Computed values

With r2SCAN, we obtain for rhombohedral In6AlSb7 (R3m) (-1.5% uniaxial strain along [1-100]) a lattice parameter along the a axis of 4.555 angstrom, a c lattice constant of 79.01 angstrom, a density ρ of 5.448 g/cm3, an average nearest-neighbor distance of 2.788 angstrom, a minimum first-shell coordination distance d_min of In of 2.811 angstrom and a distance from indium to the furthest atom in its first coordination sphere of 2.847 angstrom.
Calculations on Ba2Bi2O5 (P21/c) (at 4.5 GPa) with r2SCAN yield a lattice parameter along the a axis of 7.185 angstrom, a b-axis lattice constant of 7.503 angstrom, a c lattice constant of 5.918 angstrom, a density ρ of 8.173 g/cm3, an average nearest-neighbor distance of 2.195 angstrom and a minimum first-shell coordination distance d_min of O of 2.064 angstrom. When Ba2Bi2O5 (P21/c) is measured, a = 7.341, b = 7.579, c = 6.072 Å (synchrotron X-ray and neutron powder diffraction, on the paper's own axes).
With r2SCAN, we obtain for orthorhombic Ta11Cr (Cmmm) (-0.8% biaxial strain in the (100) plane) a lattice parameter along the a axis of 4.679 angstrom, a b-axis lattice constant of 13.77 angstrom, a c lattice constant of 6.506 angstrom, a density ρ of 16.19 g/cm3, an average nearest-neighbor distance of 2.772 angstrom and a minimum first-shell coordination distance d_min of Cr of 2.719 angstrom.
With r2SCAN, we obtain for tetragonal Sc2NiAl4Ge2 (I4/mmm) a lattice parameter along the a axis of 4.027 angstrom, a c lattice constant of 18.71 angstrom, a density ρ of 4.399 g/cm3 and an average nearest-neighbor distance of 2.544 angstrom.
Calculations on beta-InSe (P63/mmc) (-1% uniaxial strain along [0001]) with r2SCAN+D3(BJ) yield a lattice parameter along the a axis of 4.026 angstrom, a c lattice constant of 16.79 angstrom, a density ρ of 5.461 g/cm3, an average nearest-neighbor distance of 2.643 angstrom, a minimum first-shell coordination distance d_min of Se of 2.643 angstrom and a distance from selenium to the furthest atom in its first coordination sphere of 2.643 angstrom. Experimentally, unstrained InSe (hexagonal, P63/mmc) has a density of 5.55 g/cm³. Experimentally, unstrained InSe (β, P63/mmc) has a = 4, c = 16.62 Å (exfoliated flakes, X-ray diffraction).
With r2SCAN, we obtain for trigonal ordered HgSe0.8Te0.2 (P3m1) a lattice parameter along the a axis of 4.435 angstrom, a c lattice constant of 36.28 angstrom, a density ρ of 7.773 g/cm3, an average nearest-neighbor distance of 2.697 angstrom, a minimum first-shell coordination distance d_min of Te of 2.796 angstrom and a distance from tellurium to the furthest atom in its first coordination sphere of 2.856 angstrom.
With r2SCAN, we obtain for Ta8W (I4/mmm) a lattice parameter along the a axis of 9.892 angstrom, a c lattice constant of 3.281 angstrom, a density ρ of 16.88 g/cm3, an average nearest-neighbor distance of 2.822 angstrom, a minimum first-shell coordination distance d_min of Ta of 2.810 angstrom and a distance from tantalum to the furthest atom in its first coordination sphere of 3.332 angstrom.
Calculations on NiB4 (R-3m) (+0.8% biaxial strain in the (0001) plane) with r2SCAN yield a lattice parameter along the a axis of 2.926 angstrom, a c lattice constant of 14.88 angstrom, a density ρ of 4.602 g/cm3, an average nearest-neighbor distance of 1.753 angstrom, a minimum first-shell coordination distance d_min of Ni of 2.052 angstrom and a distance from nickel to the furthest atom in its first coordination sphere of 2.089 angstrom.
Calculations on monoclinic Ag7Zn3 (C2/m) (-3% biaxial strain in the (001) plane) with r2SCAN yield a lattice parameter along the a axis of 9.266 angstrom, a b-axis lattice constant of 2.797 angstrom, a c lattice constant of 12.65 angstrom, a density ρ of 9.837 g/cm3, an average nearest-neighbor distance of 2.747 angstrom and a minimum first-shell coordination distance d_min of Ag of 2.733 angstrom.
With r2SCAN+D3(BJ), we obtain for monoclinic C6N4 (P2_1/c) a lattice parameter along the a axis of 6.848 angstrom, a b-axis lattice constant of 5.970 angstrom, a c lattice constant of 9.377 angstrom, a density ρ of 1.435 g/cm3, an average nearest-neighbor distance of 1.200 angstrom and a conventional unit-cell parameter β of 129.3 °. In the lab, C6N4 (P21/c) shows b = 6.21 Å (295 K, X-ray diffraction, on the paper's own axes).
Calculations on hexagonal RbY2TlSe4 (P-6m2) with HSE06 yield a lattice parameter along the a axis of 4.187 angstrom, a c lattice constant of 15.74 angstrom, a density ρ of 5.443 g/cm3, an average nearest-neighbor distance of 3.007 angstrom, a minimum first-shell coordination distance d_min of Se of 2.880 angstrom and a distance from selenium to the furthest atom in its first coordination sphere of 2.881 angstrom.
Calculations on Hf6TiMnPd4 (I4mm) with PBEsol (remark: not the ground state) yield a lattice parameter along the a axis of 4.565 angstrom, a c lattice constant of 20.44 angstrom, a density ρ of 12.47 g/cm3, an average nearest-neighbor distance of 2.773 angstrom, a minimum first-shell coordination distance d_min of Ti of 2.658 angstrom and a distance from titanium to the furthest atom in its first coordination sphere of 3.384 angstrom.
Calculations on BaMoAsO6 (P-31c) with r2SCAN yield a lattice parameter along the a axis of 5.165 angstrom, a c lattice constant of 11.32 angstrom, a density ρ of 5.131 g/cm3 and an average nearest-neighbor distance of 1.961 angstrom.
Calculations on orthorhombic BaIrIn2 (Cmcm) (at 2 GPa) with r2SCAN yield a lattice parameter along the a axis of 4.459 angstrom, a b-axis lattice constant of 11.30 angstrom, a c lattice constant of 8.018 angstrom, a density ρ of 9.193 g/cm3, an average nearest-neighbor distance of 2.859 angstrom and a minimum first-shell coordination distance d_min of Ir of 2.793 angstrom. Measurements on BaIrIn2 (Cmcm) find a = 4.433, b = 11.513, c = 8.06 Å (diffraction, on the paper's own axes).
With r2SCAN, we obtain for orthorhombic ordered Hf0.5Ti1.5CN (Pmmm) a lattice parameter along the a axis of 3.099 angstrom, a b-axis lattice constant of 4.342 angstrom, a c lattice constant of 6.213 angstrom, a density ρ of 7.431 g/cm3, an average nearest-neighbor distance of 2.154 angstrom and a minimum first-shell coordination distance d_min of C of 2.155 angstrom.
With r2SCAN, we obtain for monoclinic ScTaCoSi2 (C2/m) (at 2 GPa) a lattice parameter along the a axis of 9.468 angstrom, a b-axis lattice constant of 3.862 angstrom, a c lattice constant of 9.070 angstrom, a density ρ of 7.790 g/cm3, an average nearest-neighbor distance of 2.394 angstrom and a minimum first-shell coordination distance d_min of Co of 2.210 angstrom.
Calculations on trigonal Bi3TeS2 (P-3m1) with r2SCAN+D3(BJ) yield a lattice parameter along the a axis of 4.192 angstrom, a c lattice constant of 23.64 angstrom, a density ρ of 7.555 g/cm3 and an average nearest-neighbor distance of 2.913 angstrom.
Calculations on orthorhombic TiCoSi (Pnma) (-1.6% biaxial strain in the (001) plane) with r2SCAN yield a lattice parameter along the a axis of 6.002 angstrom, a b-axis lattice constant of 3.634 angstrom, a c lattice constant of 6.912 angstrom, a density ρ of 5.943 g/cm3, an average nearest-neighbor distance of 2.362 angstrom and a minimum first-shell coordination distance d_min of Co of 2.255 angstrom. As measured, TiCoSi (Pnma) has a = 6.1 Å (powder, Guinier X-ray diffraction, on the paper's own axes).
With PBEsol, we obtain for tetragonal Co5Ni2 (I4/mmm) (at 2 GPa) a lattice parameter along the a axis of 2.440 angstrom, a c lattice constant of 24.20 angstrom, a density ρ of 9.502 g/cm3, an average nearest-neighbor distance of 2.438 angstrom and a mean bond length between the Co site and its 12 nearest neighbours of 2.439 angstrom.
Calculations on monoclinic Co5Cu (P2/m) with PBEsol yield a lattice parameter along the a axis of 4.278 angstrom, a b-axis lattice constant of 2.453 angstrom, a c lattice constant of 6.021 angstrom, a density ρ of 9.417 g/cm3, an average nearest-neighbor distance of 2.426 angstrom and a conventional unit-cell parameter β of 90.36 °.
With r2SCAN, we obtain for L12 TiPd3 (Pm-3m) (-2.4% biaxial strain in the (111) plane) a lattice parameter along the a axis of 3.853 angstrom, a density ρ of 10.67 g/cm3, an average nearest-neighbor distance of 2.687 angstrom, a minimum first-shell coordination distance d_min of Pd of 2.687 angstrom, a distance from palladium to the furthest atom in its first coordination sphere of 2.761 angstrom and a strain along the (111) plane normal of 1.644 %. Experiment gives unstrained TiPd3 (Pm-3m) a = 3.82 Å (diffraction).
Calculations on rhombohedral BeZn3TeS3 (R3m) (Cm order with 50% unlike pairs) with r2SCAN yield a lattice parameter along the a axis of 7.708 angstrom, a c lattice constant of 9.422 angstrom, a density ρ of 4.399 g/cm3 and an average nearest-neighbor distance of 2.266 angstrom.
Calculations on orthorhombic Ti5C4N (Immm) (+1.5% biaxial strain in the (010) plane) with r2SCAN yield a lattice parameter along the a axis of 3.097 angstrom, a b-axis lattice constant of 4.279 angstrom, a c lattice constant of 15.49 angstrom, a density ρ of 4.875 g/cm3, an average nearest-neighbor distance of 2.139 angstrom and a minimum first-shell coordination distance d_min of N of 2.139 angstrom.
Calculations on tetragonal Co3Ni4 (I4/mmm) (at 2 GPa) with PBEsol yield a lattice parameter along the a axis of 2.431 angstrom, a c lattice constant of 24.31 angstrom, a density ρ of 9.514 g/cm3, an average nearest-neighbor distance of 2.431 angstrom, a minimum first-shell coordination distance d_min of Ni of 2.431 angstrom and a distance from nickel to the furthest atom in its first coordination sphere of 2.465 angstrom.
With r2SCAN, we obtain for rhombohedral Cr3Mo3Si2 (R-3) (at 7.5 GPa) a lattice parameter along the a axis of 6.601 angstrom, a c lattice constant of 16.09 angstrom, a density ρ of 8.205 g/cm3, an average nearest-neighbor distance of 2.342 angstrom, a minimum first-shell coordination distance d_min of Cr of 2.202 angstrom and a distance from chromium to the furthest atom in its first coordination sphere of 2.349 angstrom.
Calculations on monoclinic ordered Ba0.5Sr0.5TiO3 (Cm) with r2SCAN yield a lattice parameter along the a axis of 5.613 angstrom, a b-axis lattice constant of 5.605 angstrom, a c lattice constant of 7.921 angstrom, a density ρ of 5.553 g/cm3, an average nearest-neighbor distance of 2.069 angstrom and a conventional unit-cell parameter β of 90.11 °.
Calculations on Sr2Nb2O7 (Cmc21) (-0.8% uniaxial strain along [001]) with r2SCAN yield a lattice parameter along the a axis of 3.975 angstrom, a b-axis lattice constant of 26.95 angstrom, a c lattice constant of 5.690 angstrom, a density ρ of 5.154 g/cm3, an average nearest-neighbor distance of 2.014 angstrom and a minimum first-shell coordination distance d_min of O of 1.822 angstrom. As measured, Sr2Nb2O7 (Cmc21) has a = 3.933, b = 26.726, c = 5.683 Å (on the paper's own axes). As measured, unstrained Sr2Nb2O7 (Cmc21) has a density of 5.206 g/cm³ (from XRD lattice parameters).
Calculations on orthorhombic Co3Cu3Al2 (Amm2) (+1.5% biaxial strain in the (001) plane) with PBEsol yield a lattice parameter along the a axis of 4.155 angstrom, a b-axis lattice constant of 5.113 angstrom, a c lattice constant of 8.665 angstrom, a density ρ of 7.602 g/cm3, an average nearest-neighbor distance of 2.486 angstrom and a minimum first-shell coordination distance d_min of Al of 2.490 angstrom.
With PBEsol, we obtain for trigonal KPtO6I (P312) (remark: doubtful) a lattice parameter along the a axis of 5.195 angstrom and an average nearest-neighbor distance of 2.026 angstrom.
With r2SCAN+D3(BJ), we obtain for monoclinic C3H5AuClN (P2_1/m) (at 2 GPa) a lattice parameter along the a axis of 4.057 angstrom, a b-axis lattice constant of 5.933 angstrom, a density ρ of 4.056 g/cm3, an average nearest-neighbor distance of 1.284 angstrom, a minimum first-shell coordination distance d_min of H of 1.086 angstrom and a distance from hydrogen to the furthest atom in its first coordination sphere of 1.092 angstrom. When C3H5AuClN (P21/m) is measured, a = 4.463, b = 6.301, c = 10.063 Å (single crystal, 203 K, single-crystal X-ray diffraction, on the paper's own axes).
With r2SCAN, we obtain for rhombohedral ScBiFe2O6 (R3) (spins ferromagnetic) a lattice parameter along the a axis of 5.398 angstrom, a c lattice constant of 14.02 angstrom, a density ρ of 6.499 g/cm3 and an average nearest-neighbor distance of 2.005 angstrom.
With r2SCAN, we obtain for La2Cr2CSi2 (I4/mmm) (at 2 GPa) a lattice parameter along the a axis of 4.000 angstrom, a c lattice constant of 15.78 angstrom, a density ρ of 5.919 g/cm3, an average nearest-neighbor distance of 2.288 angstrom, a minimum first-shell coordination distance d_min of La of 2.535 angstrom and a distance from lanthanum to the furthest atom in its first coordination sphere of 2.535 angstrom.